{"formula": "alpha-Si3N4", "xc": "revPBE+D3(BJ)", "remark": "doubtful: it includes the strain energy of another functional's geometry", "formation enthalpy [eV/atom]": -1.16, "experimental value": "formation enthalpy = -828.7 kJ/mol, or -1.227 eV/atom (powder, 298.15 K, fluorine combustion calorimetry)"}
{"formula": "Cu2Ni", "sg": "I4/mmm, #139", "xc": "PET-MAD-S 1.6 (machine-learned potential)", "cell volume per atom [Å3/atom]": 11.0}
{"formula": "Zr4Nb2CN5", "sg": "Pm", "xc": "GGA-PBEsol", "cell volume per atom [Å3/atom]": 11.5}
{"formula": "ordered CdSe0.5Te0.5", "sg": "R3m, #160", "case": "-3% biaxial strain in the (0001) plane", "xc": "r²SCAN+D4", "cell volume per atom [Å3/atom]": 30.6}